Computed values

LDA run on monoclinic WMoS₃Se (#8) finished: computed VBM–CBM gap = 0.89 eV
HSE06 run on CsKH2F4 (I422) finished: computed VBM–CBM gap = 8.59 eV
RPBE+D3 run on CdTe finished: computed VBM–CBM gap = 0.81 eV; vs experimental value: band gap = 1.5 eV (zinc blende)
HSE03 run on alpha-cristobalite GeO₂ (001), film 9.1 angstroms in thickness finished: computed VBM–CBM gap = 3.46 eV; vs experimental value: bulk GeO2 (rutile, P42/mnm): band gap = 4.6 eV (single crystal, spectroscopic ellipsometry)